First-principles data

- CsKRb2Te2 (P-3m1, No. 164): DFT-r2SCAN calculated VBM–CBM gap 2.09 eV
- RuSn2 (I4/mcm): DFT-r2SCAN mean density of states in a window of roughly ±0.4 eV centred on EF 0.596 states/eV per atom
- delta-AuSn (P6_3/mmc, No. 194): rev-vdW-DF2 average volume per atom 24.1 Å³ per atom; vs measured: volume = 22.35 Å³/atom (diffraction)
- Al4As2PSb (I-4, No. 82), lattice parameters set to Ga4As2PSb values: GFN1-xTB (tight binding) (remark: without LO-TO splitting) highest optical phonon frequency at Γ 323 cm-1
- Ca2CuAuZn4Sn2 (Amm2): DFT-PBEsol bulk modulus 68 GPa
- ZrMg2Ga (I4/mmm), on the lattice of ZrIn2Ga: DFT-r2SCAN (remark: without LO-TO splitting) highest optical phonon frequency at Γ 295 cm-1
- RbNaCdO2 (C2/m, No. 12): AM05 (remark: doubtful) hole effective mass mh* harmonically averaged over directions 2.490 mₑ
- Ca2La4CoNi3 (Cm, No. 8): DFT-HSE06 calculated VBM–CBM gap 0.00 eV
- SnGe4Se4Te (R3m, No. 160): SevenNet-l3i5 (machine-learned potential) E_f -0.23 eV per atom
- face-centered cubic iridium: GFN1-xTB (tight binding) average volume per atom 15.2 Å³ per atom; vs measured: volume = 14.15 Å³/atom (diffraction)
- Sr3CaSiGeO8 (C2, No. 5): r²SCAN+D3(BJ) E_f -3.04 eV per atom
- HfNb3S6 (R-3): LAK (remark: doubtful: it includes the strain energy of another functional's geometry) E_f -1.33 eV per atom